DFT results

formula, space group, theory, remark, result, measured
iron uranate (FeUO4), I41/amd, r2SCAN+U, -, G 55 GPa; E 151 GPa, -
MoO6Pb2V, P21/c, a study of an altermagnet's splitting in HSE06 (with r2SCAN+U's k-mesh correction), from a coarse k-mesh, average altermagnetic splitting ⟨ΔE⟩ from HSE06 0.118 eV, -
Al2HgTe4, C2/m, r2SCAN meta-GGA, -, crystallographic density Dx 5.36 g/cm3; energy above the convex hull of competing phases 46 meV atom⁻¹; energy of cohesion 2.83 eV/atom, "Al2HgTe4 (defect chalcopyrite (uncertain), I-4): density 5.81 g/cm³"
CsCuHg2S3, P42/mmc, r2SCAN meta-GGA, -, crystallographic density Dx 6.41 g/cm3; energy above the convex hull of competing phases 54 meV atom⁻¹; energy of cohesion 2.56 eV/atom; total density of states (TDOS) at EF 0.01 per eV per atom, -
Cu4FeS5, Cmc21, DFT (PBE), -, heat of formation -0.25 eV/atom, -
BCo3O5, P2/m, r2SCAN+U, -, calculated smallest valence-to-conduction band separation at the same k-point 1.77 eV, -
cesium hexafluorohafnate (Cs2HfF6), Fm-3m, HSE06 hybrid DFT, -, calculated smallest valence-to-conduction band separation at the same k-point 9.50 eV, -
Y3MgH5, P4/nmm, DFT (PBE), -, magnetic moment per atom 0.00 Bohr magnetons per atom, -
Fe3Ni2Y, P6/mmm, DFT (PBE), -, heat of formation -0.15 eV/atom, -
TiReSi, P-62m, r2SCAN meta-GGA, -, heat of formation -0.79 eV/atom, -
Cu2HfHgTe4, Pma2, HSEsol, -, cell volume per atom 28.9 A^3/atom, -
Mn3SnBi2, P63/mmc, r2SCAN meta-GGA, -, magnetic moment per atom 1.85 Bohr magnetons per atom, -
RbAlTe2O8, P-1, r2SCAN meta-GGA, -, magnetic moment per atom 0.00 Bohr magnetons per atom, -
AgB2O6Pa, R-3, r2SCAN meta-GGA, -, crystallographic density Dx 6.01 g/cm3; energy above the convex hull of competing phases 54 meV atom⁻¹; energy of cohesion 6.48 eV/atom, -
PPdRbS4, I4/mcm, DFT (PBE), -, cell volume per atom 31.6 A^3/atom, -
BaAg2S2, P-3m1, HSEsol, -, cell volume per atom 23.1 A^3/atom, volume 23.97 Å³/atom (diffraction)